## CaZnF4 [I41/a]
r2SCAN+rVV10 results
volume: 12 Å³ per atom
measured: volume = 13.00 Å³/atom (diffraction)

## TiScC [F4̄3m]
r2SCAN meta-GGA results
volume: 15 Å³ per atom

## CuFe2O4 [P4122]
r2SCAN meta-GGA results
volume: 10 Å³ per atom

## FeTaO₄ (iron orthotantalate) [P4̄2₁m]
r2SCAN meta-GGA results
volume: 11 Å³ per atom

## AlBeCo₂ [Fm3̄m]
GGA-PBEsol results
volume: 10 Å³ per atom

## Pd₁₅B₂ [P3]
r2SCAN meta-GGA results
volume: 14 Å³ per atom

## SnFe₃Ge [R3̄m]
r2SCAN meta-GGA results
volume: 15 Å³ per atom

## CuInZr2S6 [P21/m]
r2SCAN+rVV10 results
volume: 22 Å³ per atom